DFT results

PBEsol run on orthorhombic ordered Mg0.75Zn0.25Se (#38) finished: computed band gap Eg = 2.04 eV
PBEsol+DMFT run on MgMnPt2 (Pmmm), at 1.5 GPa finished: computed band gap Eg = 0.00 eV
rMGGAC run on monoclinic InAlBP3 (#8), uniaxial strain ε = -1.2% along [010] (remark: doubtful: the run may have ended in a false, metastable or unconverged electronic or spin state) finished: computed band gap Eg = 1.04 eV
GW (G0W0 from PBEsol) run on monoclinic Rb3BAs2 (#15), at 4.5 GPa finished: computed band gap Eg = 2.87 eV
DD-RSH-CAM run on rhombohedral Rb2MgC2O6 (#166) finished: computed band gap Eg = 9.34 eV
rVV10 run on monoclinic ordered Sc2P0.5As0.5Bi (#10) finished: computed band gap Eg = 0.00 eV
HSE06 run on tetragonal Pb2Fe2OS2F2 (#139), at 6 GPa (remark: doubtful) finished: computed band gap Eg = 1.24 eV
r2SCAN run on monoclinic Tl4AgBr3I2 (#12) finished: computed band gap Eg = 2.36 eV
r2SCAN+SOC run on rhombohedral yttrium platinum silicide Y2Pt3Si (#166) finished: computed band gap Eg = 0.00 eV
r2SCAN run on monoclinic lithium palladium oxide Li2PdO3 (#12) finished: computed band gap Eg = 1.85 eV; vs observed: band gap 2.29 eV (UV-vis diffuse reflectance)
PBEsol run on orthorhombic TiTaNbAl9 intermetallic (#42) finished: computed band gap Eg = 0.00 eV
PBEsol run on wolframite-type NiMoO4 (P2/c), -2.4% uniaxial strain along [100] (remark: not the ground state; doubtful: the gap is so narrow that the bands may be crossed or inverted) finished: computed band gap Eg = 0.04 eV; vs observed: unstrained NiMoO4 (P2/c): band gap 1.7 eV (polycrystal, 295 K, optical reflectance edge)
PBEsol run on cubic hafnium indium nitride HfIn3N4 (#221), (110) plane strained biaxially by +1.6% finished: computed band gap Eg = 0.00 eV
HSE03 run on monoclinic barium silver gold fluoride BaAgAuF6 (#5) (remark: doubtful: this method may have relaxed the cell to another structure than the given one) finished: computed band gap Eg = 2.35 eV
HSE06 run on cubic CsCdCl3 finished: computed band gap Eg = 3.10 eV; vs observed: CsCdCl3 (P63/mmc): optical gap 4.75 eV (optical absorption)
r2SCAN run on monoclinic titanium mercury chloride Ti2HgCl4 (#12) finished: computed band gap Eg = 0.34 eV